| Formula | Symmetry | System | Functional | Remark | K0 [GPa] | observed |
|---|---|---|---|---|---|---|
| HfTa3C4 | C2/m | - | MACE-MPA-0 (machine-learned potential) | - | 358 | - |
| CdRb2SiTe4 | I-42m, tetragonal | - | r²SCAN | - | 18 | - |
| Sn3In3Ag4 | P3m1, trigonal | - | PET-OMat-S (machine-learned potential) | - | 50 | - |
| Hg7S2Te5 | R3m | - | Stillinger-Weber (force field) | - | 48 | - |
| ZnCa2SeO6 | R-3, rhombohedral | - | PBEsol | - | 146 | - |
| Bi5SnBa2 | I4mm, tetragonal | on the lattice of Ba2AlBi5 | r²SCAN | - | 38 | - |
| ZrNiO3 | R-3, rhombohedral | - | SevenNet-0 (machine-learned potential) | - | 136 | - |
| GeBiSe3 | R-3, rhombohedral | - | PET-OMAD-S+D3(BJ) (machine-learned potential) | - | 37 | - |
| CdNi2Sc3 | P4/mmm, tetragonal | - | PET-OMat-S (machine-learned potential) | - | 85 | - |
| BiCs2F6 | Fm-3m, cubic | - | PBEsol | - | 13 | - |
| Pt5Al3 | Pbam | - | PET-OMAD-S (machine-learned potential) | - | 207 | - |
| FeSc3O6 | R-3, rhombohedral | - | r²SCAN | not the ground state | 187 | - |
| TiSCl | C2/m | - | r2SCAN+rVV10 | - | 34 | - |
| PdCo7 | Imm2, orthorhombic | - | MACE-MPA-0 (machine-learned potential) | - | 191 | - |
| GaAg2Co2Sb | P-6m2, hexagonal | - | MACE-MPA-0 (machine-learned potential) | - | 110 | - |
| potassium lutetium sulfide | P63/mmc, hexagonal | - | r²SCAN | - | 51 | - |
| BiTh | P63/mmc, hexagonal | - | PBEsol | - | 72 | - |
| BiGd4SbN4 | P4/mmm, tetragonal | on the lattice of Gd4BiSbO4 | MACE-MPA-0 (machine-learned potential) | - | 55 | - |
| PbAgNi2 | Fm-3m, cubic | - | MACE-MPA-0 (machine-learned potential) | - | 105 | - |
| Pt2MoCrTi4 | P4/mmm, tetragonal | on the lattice of Ti4CrMoCo2 | r²SCAN | doubtful: the cells may be in different spin or electronic states, so their differences needn't come from the stated change | 240 | - |
| InAu2SeS2 | Cc, monoclinic | - | PET-OMAD-S (machine-learned potential) | - | 33 | - |
| CoAu7Si2 | I4/mmm | - | MACE-MPA-0 (machine-learned potential) | - | 117 | - |
| Ba3SiO | Imma, orthorhombic | - | PBEsol | - | 43 | - |
| MnCaAs | P4/nmm, tetragonal | at 4.5 GPa | r²SCAN | doubtful | 79 | - |
| CsCl-type AlIr | - | - | r²SCAN | - | 252 | - |
| Ag4FeY5 | P4/mmm, tetragonal | - | MACE-MPA-0 (machine-learned potential) | - | 63 | - |
| Al2MgTe4 | Ama2, orthorhombic | - | r²SCAN | - | 30 | - |
| Ca6IrO | P-31m | - | HSE06 | - | 23 | - |
| AlTi3Pt3Co | C222, orthorhombic | - | MACE-MPA-0 (machine-learned potential) | - | 169 | - |
| IrSnSSe3 | Pm, monoclinic | - | rVV10 | - | 54 | - |
| silver antimony telluride | Cmmm, orthorhombic | - | r²SCAN | - | 54 | AgSbTe2 (rocksalt (B1), disordered Ag/Sb, Fm-3m): bulk modulus 45 GPa (powder, 300 K, high-pressure X-ray diffraction) |
| Fe3Co5Pd2 | P3m1 | - | EAM (force field) | - | 160 | - |